{"compound": "PbLi2GeS3Se", "space_group": "Cm", "system": "biaxial ε∥ = -2%, (010) plane", "method": "DFT (PBEsol)", "energy relative to the unstrained cell [meV/atom]": 4.181, "mean in-plane stress, positive in tension [GPa]": -1.641}
{"compound": "silicon(IV) oxide", "space_group": "Ibam", "method": "r2SCAN+D4", "volume [Å³/atom]": 12.6, "expt.": "SiO2 (P3121): volume = 12.62 Å³/atom (diffraction)"}
{"compound": "Sn3CdO4", "space_group": "Amm2", "system": "biaxial ε∥ = -1%, (001) plane", "method": "r2SCAN+D3(BJ)", "volume [Å³/atom]": 16.6}
{"compound": "Al4NSb3", "space_group": "I-42m", "system": "+1.5% uniaxial strain along [110]", "method": "r2SCAN-L", "volume [Å³/atom]": 23.0}
{"compound": "Ga4SiGeS2", "space_group": "I-4", "method": "DFT (PBEsol)", "remark": "doubtful", "mean electronic relative permittivity": 12.70, "long-wavelength refractive index (mean over directions)": 3.564}
{"compound": "ScIn2N3", "space_group": "P-3m1", "system": "-2.25% biaxial strain in the (0001) plane, other dimensions held", "method": "PBEsol0", "calculated smallest direct gap [eV]": 3.107}
{"compound": "TiBaAs2O8", "space_group": "P-3", "method": "r2SCAN meta-GGA", "volume [Å³/atom]": 14.4}
{"compound": "Cd3Zn2SSe4", "space_group": "R3m", "method": "vdW-DF3-opt1", "calculated smallest direct gap [eV]": 0.479}
{"compound": "MgCd3S3Se", "space_group": "Cm", "method": "TASK", "mean electron mass [m_e]": 0.23}
{"compound": "vacancy-ordered double perovskite cesium hexabromozirconate", "method": "DFT (PBEsol)", "static permittivity": 7.8}
{"compound": "NaH2N", "space_group": "Pmmn", "method": "r2SCAN meta-GGA", "calculated band gap [eV]": 2.63}
{"compound": "HgCsRbTe", "space_group": "F-43m", "method": "PET-OMat-S (machine-learned potential)", "remark": "without LO-TO splitting", "top optical phonon [cm-1]": 66}
{"compound": "Zn5MgNi", "space_group": "P4/mmm", "method": "HSE06 hybrid DFT", "calculated band gap [eV]": 0.00}
{"compound": "NbZrGe2Sb2", "space_group": "P4mm", "system": "-3% (001) biaxial strain, out-of-plane dimension fixed", "method": "r2SCAN meta-GGA", "lowest optical phonon at the zone centre (negative if imaginary) [cm⁻¹]": 113.4}
{"compound": "Ni2Ag2CaSrSi4", "space_group": "C222", "method": "MACE-MPA-0 (machine-learned potential)", "energy of formation [eV/atom]": -0.35}
{"compound": "ordered Sn2Se2.5S0.5", "space_group": "P2/m", "method": "r2SCAN+D3(BJ)", "energy of formation [eV/atom]": -0.44}
{"compound": "Fe3Ni2Co", "space_group": "C2/m", "method": "DFT (PBEsol)", "remark": "doubtful: the cell and its end members may not have kept one structure", "energy of mixing from NiFe and CoFe in the P4/mmm structure [meV/atom]": 31.18}
{"compound": "ordered Ge0.25Si0.75", "space_group": "P-4m2", "system": "biaxial ε∥ = +1.5%, (001) plane", "method": "r2SCAN meta-GGA", "remark": "without LO-TO splitting", "top optical phonon [cm-1]": 485, "expt.": "Ge0.25Si0.75 (diamond-type random alloy, Fd-3m): highest zone-centre phonon = 502 cm⁻¹ (film, 300 K, Raman scattering)"}
{"compound": "VTlF3", "space_group": "Pm-3m", "method": "PBEsol+U", "net moment [μB/atom]": 0.00}
{"compound": "InAl5P3Sb3", "space_group": "P3m1", "method": "HISS", "calculated band gap [eV]": 0.56}
{"compound": "Sc3Sb2Te", "space_group": "P-3m1", "method": "SevenNet-0 (machine-learned potential)", "volume [Å³/atom]": 25.9}
{"compound": "cobalt(II) orthovanadate", "space_group": "P-1", "method": "CHGNet 0.3.0 (machine-learned potential)", "remark": "without LO-TO splitting", "top optical phonon [cm-1]": 756}
{"compound": "TaGa2Al3", "space_group": "P-4m2", "system": "on the lattice of HfGa2Al3", "method": "HSE06 hybrid DFT", "density of states within about 0.2 eV of the Fermi level [states/eV per atom]": 0.394}
{"compound": "NiRh2Ta", "space_group": "P4/mmm", "method": "DFT (PBEsol)", "elastic constant C13 [GPa]": 215.9, "elastic constant C33 [GPa]": 408.2, "elastic constant C44 [GPa]": 166.7, "Poisson's ratio (Hill average)": 0.287, "longitudinal speed of sound in a polycrystal [km/s]": 5.777, "transverse speed of sound in a polycrystal [km/s]": 3.158}